Simulation summary

SnSb2S2Te2, sheet, biaxial strain ε∥ = -1% by DFT-PBEsol (remark: doubtful) => E_vac − E_VBM 4.50 eV
Ni3Fe (Pmmn), +3% biaxial strain in the (001) plane by WC => total magnetic moment per atom 1.19 μ_B/atom [experiment: unstrained Ni3Fe (Cu3Au type, Pm-3m): saturation moment per atom = 1.2 μB (ordered, approximate)]
Ru4Pt2NiAl7 (P4mm), -2.4% [110] uniaxial strain by WC => density of states within about 0.4 eV of the Fermi energy 0.451 states/eV per atom
SrSnPb2 (P4/mmm), under 0.5 GPa pressure by DFT-PBE (remark: doubtful) => density of states within about 0.2 eV of the Fermi energy 0.421 states/eV per atom, mean Fermi speed 4.712 10⁵ m/s
ordered Sn0.25Ge0.75O2 (C2/m), -0.5% [001] uniaxial strain by DFT (LDA) => electron effective mass 0.23 m_e
Ru2RhCo (P2/m) by DFT (LDA) => minimum first-shell distance around Rh 2.591 Å, longest Rh–X distance (X = first-shell neighbor) 2.607 Å
ordered Mg0.5Cd0.5Te (R3m), (0001)-plane biaxial strain: +0.75% by GLLB-SC => electron effective mass 0.14 m_e
Ba3Sn2RuO9 (P-3m1) by DFT-PBEsol (remark: doubtful) => density of states within about 0.4 eV of the Fermi energy 0.252 states/eV per atom, spin polarization near EF -81.48 %, largest on-site spin moment 1.050 Bohr magnetons
GeSe, sheet, biaxial strain ε∥ = +1% by PW91 => energy relative to the unstrained structure 1.407 meV atom⁻¹, average in-plane stress σ2D (+ tensile, − compressive) 0.410 N/m
AgAlCl4 (P-42c) by DFT-PBE (remark: without LO-TO splitting) => highest-frequency Γ mode without LO–TO splitting 483 cm⁻¹
zinc-blende CdO, (110)-plane biaxial strain: +2% by DFT (LDA) => cell volume per atom 16.0 Å3/atom [experiment: unstrained CdO (Fm-3m): volume = 12.94 Å³/atom (diffraction)]
ferroelectric LiNbO3, under 1.5 GPa pressure by DFT (LDA) => calculated direct band gap 3.512 eV [experiment: LiNbO3 (R3c) at ambient pressure: smallest direct gap = 4.12 eV (optical absorption)]